zincblende beryllium monosulfide, at 9 GPa by GW (G0W0 from PBE) -> calculated E<sub>g</sub> 4.19 eV; vs observed: BeS (F-43m) at ambient pressure: band gap 5.5 eV
ScAuGe [P6<sub>3</sub>mc, #186] by DFT (PBEsol) -> lattice constant a 4.310 Å, c 6.786 Å, ρ<sub>calc</sub> 9.568 g/cm3, average nearest-neighbor distance 2.659 Å, shortest Ge–X distance (X in the first shell) 2.576 Å, longest Ge bond length in the first coordination shell 3.195 Å; vs observed: a = 4.308, c = 6.846 Å (X-ray diffraction)
wurtzite AlN [P63mc] by PBE+D3(BJ) -> average electron effective mass 0.30 m₀
ceria (ceric oxide) [Fm-3m, #225] by WC -> directional harmonic mean hole mass ⟨1/m<sub>h</sub>*⟩⁻¹ 1.311 m₀